With LDA, we obtain for Y3Sc4N7 (Imm2) a calculated E_gap (HOMO-LUMO) of 0.000 eV.
With vdW-DF2, we obtain for the (100) face of SrPtAuAl5 (Imm2) (6.2 Å thin film) a work function of 3.70 eV.
Calculations on the (101) face of Au2ZnAt4 (I-42m) (5.7 Å thin film) with HSEsol yield a calculated E_g of 3.04 eV.
With r²SCAN, we obtain for H substituting for O (3-fold site) in BaSi4O9 (P-6c2) (1 in 18) a total spin moment per cell of 1 μ_B and a maximum spin magnetic moment on a single atom of 0.075 μ_B.
Calculations on neutral Ti_Sr in Sr2ZrTiO6 (I4/m) (calculated in a cell of 30 atoms) with HSEsol yield a calculated maximum gap around the Fermi energy of 2.353 eV, a calculated E_gap (HOMO-LUMO) of 0.710 eV, a total spin moment per cell of 2 μ_B and a maximum spin magnetic moment on a single atom of 0.915 μ_B.
With HSE06, we obtain for neutral V_Sn (next to 6 Mg and 6 Sn) in MgSn2 (R32) (24-atom supercell, Sn-rich conditions) (remark: doubtful: it includes the strain energy of another functional's geometry) a formation energy of 0.22 eV.
With r²SCAN, we obtain for Cs2Fe2TeI7 (P1) (intermediate pair) (remark: not the ground state; doubtful: the run may have ended in a false, metastable or unconverged electronic or spin state) a total spin moment per cell of 20 μ_B and a maximum spin magnetic moment on a single atom of 3.691 μ_B.
Calculations on the (110) face of RhNiCu4 (P4/mmm) (3.6 Å thin film) with MACE-MPA-0 (machine-learned potential) yield a γ_surf of 1.59 J/m^2.
Calculations on Si_Al in MgInAlSe4 (I-4) (substitution level 1/8) with N12 yield a calculated maximum gap around the Fermi energy of 1.687 eV and a calculated E_gap (HOMO-LUMO) of 0.000 eV.
With PBEsol, we obtain for a (001)-oriented film of NbGaF6 (approximately 13 Å thick, indexed in the ordered unit cell, with Br on the outermost F sites) an E_vac − E_CBM of 4.37 eV.
With SevenNet-0 (machine-learned potential), we obtain for Pu2Pt2In (P4/mbm) (remark: not the ground state) an average volume per atom of 21.7 Å³/atom.
Calculations on the (110) face of Zn3In (Cmcm) (9.7 Å thin film) with HSE06 (remark: doubtful: it includes the strain energy of another functional's geometry) yield a γ_surf of 0.59 J/m^2.
Calculations on CdS (R3m) with SevenNet-0 (machine-learned potential) yield an average volume per atom of 26.2 Å³/atom. As measured, CdS (F-43m) has a volume of 24.81 Å³/atom (diffraction).
With r²SCAN, we obtain for a neutral Ni vacancy (site 1 of 2) in PtNi2Ga (I-4m2) (32-atom cell) an average outward relaxation of the first-neighbor shell around the defect of -0.019 Å and a max. displacement of host atoms of 0.041 Å.
Calculations on the (001) face of AuSn2 (C2/c) (4.3 Å thin film) with r2SCAN+SOC (remark: doubtful: it includes the strain energy of another functional's geometry) yield a γ_surf of 0.55 J/m^2.
Calculations on Mg_Ca in CaYS2 (R-3m) (substitution level 1/7) with PBEsol yield an energy of substitution of 1.94 eV.
With HSE06, we obtain for LaTaSi3 (P6_3/mmc) a calculated E_g of 0.00 eV.
Calculations on Ge_Se in B4 MgSe (substitution level 1/24) with WC (remark: doubtful: it includes the strain energy of another functional's geometry) yield an energy of substitution of 4.91 eV.
Calculations on Ir4Co2Ru3 (Immm) with PBEsol yield a calculated E_g of 0.00 eV.
With r²SCAN, we obtain for the (110) face of Sc4HfCu5 (P4/mmm) (9.0 Å thin film) an average distance from each atom to its closest neighbor of 2.636 Å, an extent of the slab's atomic coordinates along the surface normal of 7.045 Å and a minimum atomic pair distance r_min of 2.603 Å.
With HSE06, we obtain for La3Co3Ni3As5P (P2) (far pair) a density of states within about 0.4 eV of the Fermi energy of 0.358 states/eV per atom.
Calculations on InAs (P42/mnm) with GFN1-xTB (tight binding) yield an average volume per atom of 29.9 Å³/atom. When InAs (F-43m) is measured, the volume is 27.79 Å³/atom (diffraction).
Calculations on Co3NiSi8 (P4/mmm) with r²SCAN yield a unit-cell edge length a of 3.762 Å and a c lattice constant of 10.66 Å.
With r²SCAN, we obtain for neutral In_P in In5GaP4Sb2 (C222) (calculated in a cell of 24 atoms) an average outward relaxation of the first-neighbor shell around the defect of 0.166 Å and a max. displacement of host atoms of 0.237 Å.